Calculated properties

Within rev-vdW-DF2, CaBi$_2$Te$_2$S$_2$ (space group R-3m) is found to have a D$_{calc}$ of 6.22 g/cm³.

Within DFT-PBE, Y$_2$Ir$_5$B$_2$ (space group R-3m) is found to have a magnetization M of 0.00 Bohr magnetons per atom.

Within DFT-HSE06, Tb2BeS4 (space group Pm) (remark: 4f levels left out) is found to have a calculated minimum direct energy gap of 3.02 eV.

Mg$_5$B$_6$O$_{14}$ (space group C2/c) was studied in PBE0, where its formation energy from the elements equals -2.69 eV atom⁻¹.

CsB3O5 (space group Cc) was studied in DFT-r2SCAN, where its formation energy from the elements equals -2.59 eV atom⁻¹.

Within a study of an altermagnet's splitting in HSE06 (with r2SCAN+rVV10's k-mesh correction), VCl$_2$ (vanadous chloride) (space group Pnnm) (remark: from a coarse k-mesh) is found to have an average altermagnetic splitting ⟨ΔE⟩ from HSE06 of 0.008 eV.

Na2NiTiO4 (space group P2/c) was studied in r2SCAN+U, where its magnetization M equals 0.00 Bohr magnetons per atom.

Within r2SCAN+U, Ca$_2$MnCrO$_6$ (space group C2/m) is found to have a largest atomic magnetic moment of 2.53 μB and a saturation magnetisation μ_0M_s of 0.00 T.

CeCr$_2$B$_6$ (space group Immm) (spin polarisation off) was studied in DFT-PBE, where its formation energy from the elements equals -0.62 eV atom⁻¹.

K5AuAs2 (space group P63/mmc) was studied in DFT-PBE, where its atomic volume equals 35.5 Å^3/atom. Experimentally, K5AuAs2 (P63/mmc) has a volume of 34.15 Å³/atom (diffraction).

Within DFT-PBE, Ti$_2$WOs$_3$Si$_3$ (space group Cm) is found to have a D$_{calc}$ of 12.02 g/cm³, an E$_{coh}$ per atom of 6.98 eV atom⁻¹ and a Fermi-level density of states of 0.67 per eV per atom.

Li3Lu3Te2O12 (space group P1) was studied in a learned potential, which relaxed it where DFT didn't, where its volume from machine-learning force field relaxation without DFT refinement equals 11.48 Å^3/atom, its MLFF formation energy at the MLFF-optimized geometry equals -2.582 eV atom⁻¹ and its E$_{hull}$ (ML potential only, no DFT relaxation) equals 72 meV/atom.

Within DFT-HSE06, SmCl2F (space group C2/c) (remark: 4f levels left out) is found to have a calculated minimum direct energy gap of 6.30 eV.

RbVF$_6$ (space group R-3) (spin polarisation off) was studied in DFT-r2SCAN, where its calculated E$_g$ equals 3.58 eV.

inverse perovskite Lu$_3$InN was studied in DFT-r2SCAN, where its magnetization M equals 0.00 Bohr magnetons per atom.

Within r2SCAN+rVV10, Cs$_2$LiAcBr$_6$ (space group Fm-3m) is found to have a D$_{calc}$ of 4.45 g/cm³, an E$_{hull}$ (compound itself excluded from the hull) of 45 meV/atom and an E$_{coh}$ per atom of 3.70 eV atom⁻¹.

LiAsF$_6$ (lithium hexafluoroarsenate(V)) (space group R-3) was studied in r2SCAN+U, where its D$_{calc}$ equals 3.52 g/cm³ and its E$_{hull}$ (compound itself excluded from the hull) equals -133 meV/atom.

Within r2SCAN+U, CuMnWCl$_6$ (space group P3) (remark: the magnetic order is undecided) is found to have a min(E$_{non}$-FM) − E$_{FM}$ of -7 meV per magnetic atom.

Within r2SCAN+D4, ZrCl (zirconium(I) chloride) (space group R-3m) is found to have a magnetization M of 0.00 Bohr magnetons per atom.

Lu$_3$SbN (space group I4$_1$/amd) was studied in DFT-r2SCAN, where its formation energy from the elements equals -1.22 eV atom⁻¹.

Within r2SCAN+rVV10, Hf2Br6Cl (space group C2/m) is found to have a D$_{calc}$ of 5.37 g/cm³, an E$_{hull}$ (compound itself excluded from the hull) of 21 meV/atom and an E$_{coh}$ per atom of 4.22 eV atom⁻¹.

CaInI3 (space group Cmcm) was studied in a fit to the RPA's screening (on r2SCAN's bands), where its screening parameter equals 1.15 Å⁻¹.

Within r2SCAN+U, MnV5O6 (space group P-3m1) is found to have a magnetization M of 0.17 Bohr magnetons per atom.

Within r2SCAN+rVV10, CsPd$_2$P$_2$ (space group Pnma) (spin polarisation off) is found to have a D$_{calc}$ of 5.55 g/cm³, an E$_{coh}$ per atom of 3.93 eV atom⁻¹ and a Fermi-level density of states of 0.242 per eV per atom.

Within DFT-r2SCAN, EuMg$_2$SbO$_6$ (space group R3) is found to have a largest atomic magnetic moment of 5.92 μB, a saturation magnetisation μ_0M_s of 0.59 T and a min(E$_{non}$-FM) − E$_{FM}$ of 1 meV per magnetic atom.

Zr$_2$SnN (space group P6$_3$/mmc) was studied in DFT-r2SCAN, where its magnetization M equals 0.00 Bohr magnetons per atom.

Within a fit to the RPA's screening (on r2SCAN's bands), Tl$_2$TeBr$_6$ (space group I4/m) is found to have a screening parameter of 1.16 Å⁻¹.

Within DFT-r2SCAN, PtAu$_7$In$_2$ (space group Amm2) (spin polarisation off) is found to have a modulus of rigidity of 18 GPa and an E-modulus of 53 GPa.

Within DFT-HSE06, SrCaMg$_2$Si$_2$ (space group P2$_1$/m) is found to have a calculated E$_g$ of 0.32 eV.

Within DFT-HSE06, Tl$_2$PbF$_6$ (space group P-3m1) is found to have a calculated E$_g$ of 3.40 eV.

WMoB$_2$ (space group I4$_1$md) was studied in DFT-PBE, where its formation energy from the elements equals -0.45 eV atom⁻¹.

Within DFT-HSE06, Ra$_3$Dy$_4$O$_9$ (space group P3) (remark: 4f levels left out) is found to have a calculated minimum direct energy gap of 4.44 eV.